Simulation summary

PET-OMat-S (machine-learned potential) run on Pb2MgSeTe2 in I4/mmm (remark: without LO-TO splitting) finished: highest zone-center phonon frequency = 258 cm-1
r2SCAN run on PbHg2S2Se in No. 36 finished: volume = 29.8 Å³/atom
r2SCAN+D3(BJ) run on C8H6O4S2W in No. 2 finished: hole mass (harmonic mean over directions) = 3.801 m_e
PBEsol run on BaMgAg2V2O8 in No. 147, uniaxial strain ε = +0.8% along [0001] finished: energy relative to the unstrained cell = 0.152 meV/atom, uniaxial stress, positive in tension = 0.668 GPa
PET-MAD-S 1.6 (machine-learned potential) run on KAlSe2 in No. 140 finished: bulk modulus = 28 GPa
PET-MAD-S 1.6 (machine-learned potential) run on Pb2GeTe3 in No. 71 finished: lowest optical phonon at the zone centre (negative if imaginary) = -101.8 cm⁻¹
r2SCAN run on Mo3S4Se2, sheet finished: net magnetic moment = 0.14 μB/atom
PET-MAD-S 1.6 (machine-learned potential) run on Ga3B3As4Bi2 in No. 156 (remark: without LO-TO splitting) finished: highest zone-center phonon frequency = 625 cm-1
PBEsol run on FeCo2Al3 in No. 139, 67% unlike-species pairs, I4/mmm ordering finished: longitudinal speed of sound in a polycrystal = 7.694 km/s, transverse speed of sound in a polycrystal = 4.583 km/s, elastic Debye temperature = 673.3 K
PET-OMAD-S (machine-learned potential) run on D019 Ti3Sn, biaxially strained by -2% in the (0001) plane finished: energy relative to the unstrained cell = 10.38 meV/atom, mean in-plane stress, positive in tension = -5.373 GPa
HSE12s run on MoOs3 in No. 59, biaxially strained by -0.75% in the (100) plane finished: volume = 13.9 Å³/atom
rVV10 run on MnCoZn2 in P4/mmm finished: density of states within about 0.2 eV of the Fermi level = 0.767 states/eV per atom, mean Fermi velocity = 3.167 10⁵ m/s, spin polarisation near the Fermi level = -52.40 %, largest spin moment on one atom = 3.153 μB, magnetocrystalline anisotropy (positive for an easy axis) = -0.034 meV/atom, magnetocrystalline anisotropy per volume (positive for an easy axis) = -0.420 MJ/m³
PBEsol run on Zr2TiMoN4 in No. 10 finished: density of states within about 0.2 eV of the Fermi level = 0.347 states/eV per atom
WC run on UPb in No. 221 finished: net magnetic moment = 1.63 μB/atom
PBEsol run on NiCr2TiSe6 in No. 146 finished: net magnetic moment = 0.42 μB/atom
MACE-MPA-0 (machine-learned potential) run on W3Pt in No. 223 finished: volume = 15.5 Å³/atom
HSE06 run on MnAl2HfO6 in No. 146 (remark: not the ground state) finished: net magnetic moment = 0.50 μB/atom
HSE06+D3 run on GeS2 in No. 137, at a pressure of 2 GPa finished: lattice constant a = 3.445 Å, lattice constant c = 10.71 Å, density = 3.575 g/cm³, mean distance to the nearest neighbour = 2.218 Å, shortest distance from S to its first shell of neighbours = 2.218 Å, longest distance from S to its first shell of neighbours = 2.218 Å; vs measured: GeS2 (P42/nmc) at ambient pressure: a = 3.469, c = 10.975 Å (powder, Rietveld refinement); GeS2 (phase not stated) at ambient pressure: density = 2.94 g/cm³ (287 K)
PET-OMAD-S (machine-learned potential) run on Sc2CuGe3 in No. 187 finished: formation energy = -0.51 eV/atom
PBEsol run on Al3In3Sb4As2 in No. 156 finished: formation energy = -0.13 eV/atom
HSE06+D3(BJ) run on C3H6Cl6Si3 in No. 2, at a pressure of 2 GPa finished: theoretical band gap = 6.46 eV
PBEsol run on MgZr3C in Pm-3m finished: theoretical band gap = 0.00 eV
PBEsol run on Hf2Co3Ge in No. 194 finished: formation energy = -0.57 eV/atom
HSE06 run on L12 Ni3Al, biaxially strained by -2% in the (001) plane finished: density of states within about 0.2 eV of the Fermi level = 0.220 states/eV per atom, spin polarisation near the Fermi level = 9.97 %, largest spin moment on one atom = 0.576 μB; vs measured: unstrained Ni3Al (cubic Cu3Au type (L1_2), Pm-3m): ordered moment = 0.075 μB (for Ni, magnetisation)
PBEsol run on Cd2MgSe2Te in No. 156 finished: volume = 29.7 Å³/atom
PBEsol run on MnPt2Al in No. 65, biaxially strained by +1% in the (010) plane (remark: not the ground state) finished: net magnetic moment = 1.03 μB/atom
HSE06 run on Ba3ZnSe4 in No. 167 finished: theoretical smallest direct gap = 2.746 eV, hole mass (harmonic mean over directions) = 0.553 m_e
WC run on Ca2HfTiO6 in No. 87 (remark: doubtful) finished: hole mass (harmonic mean over directions) = 0.720 m_e
PBEsol run on Na3Sc3Ga2N6 in No. 174 finished: volume = 13.2 Å³/atom
MACE-MPA-0 (machine-learned potential) run on Nb5MoCo4 in No. 123 (remark: without LO-TO splitting) finished: highest zone-center phonon frequency = 220 cm-1
RPA@PBEsol run on Cu3Au-type Pt3Ge (remark: doubtful: it includes the strain energy of another functional's geometry) finished: formation energy = -0.24 eV/atom
r2SCAN run on Ag5FCl4 in No. 139 finished: density = 5.455 g/cm³, mean distance to the nearest neighbour = 2.536 Å, lattice constant a = 8.998 Å, lattice constant c = 5.265 Å, mean distance from the Cl site to its 5 nearest neighbours = 2.696 Å